Calculated properties

Al3GaP4 (P-43m, #215); GFN1-xTB (tight binding); Hill shear modulus: 36.48 GPa; Hill-averaged Young's modulus: 91.88 GPa; highest Gamma-point phonon wavenumber of the calculated cell: 369.1 1/cm; ΔH_mix relative to GaP (F-43m) and AlP (F-43m): -35.36 meV per atom; Hill-averaged Poisson ratio: 0.259; empirically predicted hardness HV: 5.508 GPa
CaHgGeSb2 (P-6m2, #187); r²SCAN; length of lattice vector a: 4.557 Å; c: 17.08 Å
CoRhAg2Cu4 (P4/nmm, #129); r²SCAN (remark: doubtful: it includes the strain energy of another functional's geometry); enthalpy of formation: 0.19 eV per atom
InGaP2 (P3m1, #156), V_Ga[0] (site 2 of 3), periodic cell with 36 atoms; GGA-PBE (remark: doubtful: the moment doesn't fit the electron count, so bands are partly filled on this k-mesh); computed maximum bandgap in the neighbourhood of the Fermi energy: 0.297 eV; computed gap between the highest occupied and lowest unoccupied levels: 0.000 eV [observed: undoped InGaP2 (phase not stated): band gap 1.8 eV]
InGaSb2 (P-4m2, #115), V_Ga[0] (site 1 of 2), 24-atom host supercell, chemical potentials taken from the elemental phases; RPBE (remark: doubtful: it includes the strain energy of another functional's geometry); E_form: 2.05 eV
nevskite (BiSe) (P-3m1), neutral Bi-on-Se antisite (site 3 of 3), 36-atom cell, Bi-rich; PBE+D4 (remark: doubtful: it includes the strain energy of another functional's geometry); E_form: 0.16 eV
2H-VS2 (P63/mmc), sheet, 4 layers; PBE+D3(BJ); mean nearest-neighbour distance: 2.347 Å; thickness t measured between outermost atomic centres: 20.53 Å; average interlayer spacing: 5.846 Å
HfTi2VO8 (Cm, #8); TPSS; largest atomic spin magnetic moment: 0.948 μB
Bi2O2Se (I4/mmm), neutral Se vacancy, 25-atom cell, from the pure elements; GGA-PBE; E_form: 2.47 eV
paracostibite (cobalt sulfoantimonide); PET-MAD-S 1.6 (machine-learned potential); atomic volume: 16.8 Å^3/atom [observed: volume 16.90 Å³/atom (diffraction)]
Si3H (P-3m1, #164), 2D sheet, 2 monolayers; rev-vdW-DF2; E_vac − E_VBM: 4.83 eV
(100) orthorhombic palladium monosilicide surface, 11.2 Å thick film; PW91; computed bandgap: 0.00 eV [observed: bulk PdSi (B31, Pnma): band gap 0 eV (a metal, no gap)]
Rb2MnS2 (Ibam, #72), Bi_Mn, sublattice concentration 1/6; PET-OMat-S+D3(BJ) (machine-learned potential) (remark: not the ground state); substitution energy E_sub: 1.96 eV
LiBeP (P4/nmm), neutral Be interstitial, 48-atom cell; GGA-PBE; maximum host-atom displacement: 0.376 Å
Ge8S4TeSe3 (Cm); PBE0@PBE; computed bandgap: 1.83 eV
BiSbSeTe2 (C2/m, #12), 2D sheet, 2 monolayers; r2SCAN+D3(BJ); energy of cleavage: 0.32 J/m2
diantimony tritelluride (R-3m, #166), 2D sheet, 2 monolayers; PBE+D3(BJ); E_vac − E_VBM: 4.64 eV
Ba2NbTiO6 (P4/mmm, #123), O_i[0], periodic cell with 30 atoms; GGA-PBEsol (remark: doubtful); DOS near EF (about ±0.4 eV): 0.107 states/eV per atom
rhombohedral BiFeO3 (R3c), Pb substituting for Bi, 1 in 6; GGA-PBE; computed gap between the highest occupied and lowest unoccupied levels: 0.000 eV
(110) B2 iron rhodium surface (Pm-3m, #221), 12.6 Å thick film; GGA-PBE; magnetic moment: 2.10 μ_B/atom
Al6GaBAs8 (P3m1); GGA-PBEsol; incompressibility: 75 GPa
BaSrPb2O6 (Imm2); GGA-PBEsol; computed bandgap: 0.40 eV
Ti2CN (C2/m, #12); GGA-PBEsol; atomic volume: 9.6 Å^3/atom
rock-salt lead monotelluride, V_Pb[0], periodic cell with 32 atoms; GGA-PBE (remark: doubtful); net spin magnetization integrated over the cell: 0.336 μB; largest atomic spin magnetic moment: 0.052 μB